- AlHf3N2 [#71]: GGA-PBEsol volume per atom 14.5 Å³/atom
- Al2AsGa3P4 [#160], +1% biaxial strain parallel to (0001): GGA-PBEsol volume per atom 21.0 Å³/atom
- B2CaPt6 [#191], at 4.5 GPa: rMS-RPBEl volume per atom 15.9 Å³/atom
- Cd2Mg2S2SeTe [#6]: LDA volume per atom 25.8 Å³/atom
- C16H10HgN4S4 [#5], at 3 GPa: HSE06+D3 volume per atom 10.8 Å³/atom; vs measured: C16H10HgN4S4 (C2) at ambient pressure: volume 12.51 Å³/atom (105 K, diffraction)
- C2H10N2OTe3W [P21/c]: rVV10 volume per atom 14.4 Å³/atom
- La2Ru3CoAl4 [P-4m2]: GGA-PBEsol volume per atom 18.3 Å³/atom
- SiSnTe3 [#162], +1.5% biaxial strain parallel to (0001): r2SCAN+rVV10 volume per atom 32.1 Å³/atom
- Y5C [R-3m], +1.2% uniaxial strain along [1-100]: r²SCAN volume per atom 28.5 Å³/atom
- S2Sc4SeTe3 [#44]: GGA-PBEsol volume per atom 23.0 Å³/atom
- GaIn4Sb6Sc [#25]: PET-OMAD-S (machine-learned potential) volume per atom 33.6 Å³/atom
- I5LiRb4 [#71]: PET-OMat-S+D3(BJ) (machine-learned potential) volume per atom 43.9 Å³/atom
- AgAu3Cu3 [#107]: MACE-MPA-0 (machine-learned potential) volume per atom 15.5 Å³/atom
- Co4GeSi3Ta2 [#38]: GGA-PBEsol volume per atom 12.7 Å³/atom
- yttrium monocarbide (YC) [#63]: GGA-PBEsol volume per atom 15.6 Å³/atom
- La2NiO12Sr2W2 [#166], at 5 GPa: GGA-PBEsol volume per atom 11.9 Å³/atom